{"compound": "ZrMoS₂", "space_group": "Pmm2, #25", "method": "GGA-PBE", "remark": "without LO-TO splitting", "ω_max(Γ) [1/cm]": 375}
{"compound": "Sr2HfRuO6", "space_group": "I4/m", "method": "MACE-MPA-0 (machine-learned potential)", "wavenumber of the lowest-lying optical phonon at the Brillouin zone centre (negative if imaginary) [1/cm]": -36.13}
{"compound": "Ti₂Co₂GeSi", "space_group": "P6̄, #174", "system": "[0001] axis strained uniaxially by +3%", "method": "r²SCAN", "a [Å]": 5.989, "c [Å]": 7.674, "D_calc [g/cm³]": 6.568, "average nearest-neighbor distance [Å]": 2.408, "minimum first-shell distance around Ti [Å]": 2.586, "longest Ti–X distance (X = first-shell neighbor) [Å]": 3.107}
{"compound": "K3TeF", "space_group": "Pm-3m", "system": "+2.4% biaxial strain in the (001) plane", "method": "GGA-PBE", "harmonic mean of the directional hole effective masses [m₀]": 0.677}
{"compound": "In₄Ga₂NSb₅", "space_group": "P3m1, #156", "method": "r²SCAN", "D(E) averaged from about 0.4 eV below to about 0.4 eV above EF [states/eV per atom]": 0.109}
{"compound": "MgPbO₃", "space_group": "R3c, #161", "system": "P = 5 GPa", "method": "r²SCAN", "a [Å]": 5.346, "c [Å]": 14.11, "D_calc [g/cm³]": 7.972, "average nearest-neighbor distance [Å]": 2.045, "shortest interatomic distance involving Pb [Å]": 2.113}
{"compound": "Nb₃ReS₄Se₄", "space_group": "P3m1, #156", "method": "GFN1-xTB (tight binding)", "atomic volume [Å³ per atom]": 17}
{"compound": "GeSi₃", "space_group": "R3m, #160", "method": "PET-OMat-S (machine-learned potential)", "atomic volume [Å³ per atom]": 21}
{"compound": "Cs₂Sn₂Cl₃Br₃", "space_group": "P4mm, #99", "method": "GGA-PBE", "conduction-band effective mass [m₀]": 0.42}
{"compound": "Ga₂In₃BN₆", "space_group": "Cm, #8", "method": "GGA-PBE", "conduction-band effective mass [m₀]": 0.09}
{"compound": "MoSSe", "system": "sheet, -1.5% biaxial strain in its plane", "method": "LDA", "calculated minimum direct band gap [eV]": 1.607}
{"compound": "nickel(II) sulfide (NiS)", "space_group": "P6₃/mmc, #194", "system": "lattice fixed to that of NiSe", "method": "LDA", "D(E) averaged from about 0.2 eV below to about 0.2 eV above EF [states/eV per atom]": 0.846, "average electron speed at the Fermi level [10⁵ m/s]": 3.403, "maximum spin magnetic moment on a single atom [μ_B]": 0.000, "experiment": "unstrained NiS (NiAs type, P63/mmc): ordered moment 1.7 μB (for Ni, low-temperature phase, approximate)"}
{"compound": "Ta2Ir3Pt3B2", "space_group": "P4mm", "method": "r²SCAN", "atomic volume [Å³ per atom]": 15}
{"compound": "Re3MoO12", "space_group": "I4mm", "system": "at 6 GPa", "method": "LDA", "remark": "doubtful", "D(E) averaged from about 0.4 eV below to about 0.4 eV above EF [states/eV per atom]": 0.181}
{"compound": "Sn₃GeO₈", "space_group": "Immm, #71", "system": "(100) plane strained biaxially by +1.5%", "method": "r²SCAN", "harmonic mean of the directional hole effective masses [m₀]": 1.440, "strain energy [meV/atom]": 4.835, "direction-averaged in-plane stress σip (positive for tension) [GPa]": 4.770}
{"compound": "GeBiSbTe₄", "space_group": "I4̄m2, #119", "method": "LDA", "ΔHf [eV atom⁻¹]": 0.0}
{"compound": "beta-strontium bromide", "space_group": "Fm3̄m, #225", "method": "GGA-PBEsol", "static dielectric constant ε0": 8}
{"compound": "InGaZnO4", "space_group": "R3m", "system": "-3% uniaxial strain along [11-20]", "method": "GGA-PBEsol", "conduction-band effective mass [m₀]": 0.19, "experiment": "unstrained InGaZnO4 (R-3m): electron mass 0.2 m_e (Seebeck coefficient against carrier density)"}
{"compound": "rammelsbergite (NiAs2)", "space_group": "Pnnm", "system": "-1.6% biaxial strain in the (001) plane", "method": "WC", "atomic volume [Å³ per atom]": 16, "experiment": "unstrained NiAs2 (Pnnm): volume 16.29 Å³/atom (diffraction)"}
{"compound": "BaCd₂CSe", "space_group": "P3m1, #156", "system": "(0001) plane strained biaxially by -1%", "method": "GGA-PBEsol", "strain energy [meV/atom]": 1.601, "direction-averaged in-plane stress σip (positive for tension) [GPa]": -1.066}
{"compound": "CrNbCN", "space_group": "R3m, #160", "method": "GGA-PBE", "remark": "doubtful", "D(E) averaged from about 0.2 eV below to about 0.2 eV above EF [states/eV per atom]": 0.306, "average electron speed at the Fermi level [10⁵ m/s]": 4.010, "spin polarisation in the vicinity of the Fermi level [%]": -25.61}
{"compound": "CdZnO2", "space_group": "Pmmm", "method": "rev-vdW-DF2", "remark": "doubtful", "D(E) averaged from about 0.4 eV below to about 0.4 eV above EF [states/eV per atom]": 0.082}
{"compound": "Cu₂Nb₃S₆Te", "space_group": "Amm2, #38", "method": "GGA-PBEsol", "calculated energy gap [eV]": 0.0}
{"compound": "Ge₃Si", "space_group": "P4̄m2, #115", "method": "GGA-PBEsol", "C33 [GPa]": 127.1, "C44 [GPa]": 64.11, "Poisson's ratio from the Hill-averaged bulk and shear moduli": 0.217, "Vickers hardness HV from an empirical formula [GPa]": 7.935, "polycrystalline P-wave velocity [km s⁻¹]": 5.622, "vt (polycrystal) [km s⁻¹]": 3.379}